First-principles data

w-BN [P63mc], -0.8% biaxial strain in the (11-20) plane / GFN1-xTB (tight binding) / atomic volume: 6 Å³/atom; vs measured: unstrained BN (F-43m): volume = 5.91 Å³/atom (diffraction)
CoNiGeSi [Pmm2] / SevenNet-0 (machine-learned potential) / atomic volume: 12 Å³/atom